{"formula": "tetragonal manganese nickel germanide MnNi₃Ge", "sg": "P4/nmm", "xc": "PBE", "largest atomic moment [μB]": 3.06, "magnetisation [T]": 0.00, "size of the spin polarisation at Fermi level [%]": 0.0, "lead of parallel spins over the best other order [meV per magnetic atom]": -322}
{"formula": "monoclinic MoAl₃ intermetallic", "sg": "C2/m", "case": "compare: mixture", "xc": "BEEF-vdW", "formation energy in BEEF-vdW [eV per atom]": -0.327, "spread of the formation energy over BEEF-vdW's ensemble [eV per atom]": 0.039, "spread of the energy above the mixture of its competing phases [meV per atom]": 2, "share of the ensemble in which it lies below the mixture of its competing phases [%]": 100}
{"formula": "monoclinic sodium bismuth sulfide NaBiS₂", "sg": "C2/c", "xc": "HSE06", "calculated band gap [eV]": 1.26, "observed": "NaBiS2 (alloy, Fm-3m): band gap 1.4 eV (nanostructure, optical absorption)"}
{"formula": "orthorhombic francium cesium palladium bromide FrCsPdBr₄", "sg": "Aea2", "xc": "r2SCAN+rVV10", "volume [Å³/atom]": 36.4}
{"formula": "hexagonal Hf₂V₃Zn intermetallic", "sg": "P6₃/mmc", "xc": "r2SCAN", "volume [Å³/atom]": 16.5}
{"formula": "orthorhombic CdBiS₂Cl", "sg": "Pnma", "xc": "r2SCAN+rVV10", "calculated band gap [eV]": 2.35}
{"formula": "rhombohedral potassium silver niobium oxide KAgNb₂O₆", "sg": "R3m", "xc": "r2SCAN", "share of O p in the valence edge [%]": 66, "share of Ag d in the valence edge [%]": 33}
{"formula": "tetragonal thallium silver telluride TlAgTe", "sg": "P4/nmm", "xc": "r2SCAN", "density [g/cm³]": 8.19, "energy above competing phases [meV/atom]": 8, "cohesive energy [eV/atom]": 2.66}
{"formula": "trigonal GaBaSiH", "sg": "P3̄m1", "xc": "HSE06", "calculated least direct gap [eV]": 0.37}
{"formula": "tetragonal europium rhodium aluminum hydride EuRhAlH", "sg": "P4/nmm", "xc": "r2SCAN", "density [g/cm³]": 6.95, "energy above competing phases [meV/atom]": 183, "cohesive energy [eV/atom]": 4.04, "states at Fermi level [per eV per atom]": 0.80}
{"formula": "orthorhombic silver lead phosphide Ag₂PbP₂", "sg": "Cmcm", "xc": "r2SCAN+rVV10", "energy of formation [eV/atom]": 0.07}
{"formula": "Lu2AuO2I3", "sg": "P-1", "xc": "r2SCAN", "energy of formation [eV/atom]": -2.17}
{"formula": "monoclinic V₂SCl₃", "sg": "C2/c", "xc": "r2SCAN+U+rVV10", "density [g/cm³]": 3.37, "energy above competing phases [meV/atom]": 95}
{"formula": "AgBiP2Se6", "sg": "R3", "xc": "vdW-DF-cx", "calculated band gap [eV]": 1.30, "observed": "AgBiP2Se6 (R-3): band gap 1.6 eV (an indirect gap, at 20 K, by optical transmission, on a thin flake)"}
{"formula": "monoclinic In₅S₅Cl", "sg": "P2₁/m", "xc": "r2SCAN+rVV10", "volume [Å³/atom]": 23.8, "observed": "volume 23.65 Å³/atom (diffraction)"}
{"formula": "hexagonal lanthanum iridium boride LaIr₂B₃", "sg": "P6/mmm", "xc": "r2SCAN", "calculated band gap [eV]": 0.00}
{"formula": "orthorhombic V₂O₄F", "sg": "Pmmn", "xc": "r2SCAN", "density [g/cm³]": 3.50, "energy above competing phases [meV/atom]": 49, "cohesive energy [eV/atom]": 5.70, "states at Fermi level [per eV per atom]": 0.20}
{"formula": "monoclinic potassium thorium chloride K₂ThCl₆", "sg": "P2₁/c", "xc": "r2SCAN+rVV10", "energy of formation [eV/atom]": -2.46}
{"formula": "C11b Ni₂Ta", "xc": "r2SCAN", "bulk modulus [GPa]": 235}
{"formula": "CaLu2Ag2S5", "sg": "C2/m", "xc": "r2SCAN", "bulk modulus [GPa]": 69}
{"formula": "trigonal strontium bismuth ruthenium oxide SrBiRuO₆", "sg": "P3̄1m", "xc": "r2SCAN", "net moment [μB/atom]": 0.33}
{"formula": "orthorhombic AuCs₂ClF₈", "sg": "Immm", "xc": "r2SCAN", "volume [Å³/atom]": 19.0}
{"formula": "rhombohedral Li₇Zn₁₃ intermetallic", "sg": "R3", "case": "spin polarization neglected", "xc": "r2SCAN", "volume [Å³/atom]": 13.7}
{"formula": "orthorhombic lithium aluminum phosphide Li₃AlP₂", "sg": "Ibam", "xc": "PBE", "volume [Å³/atom]": 16.6}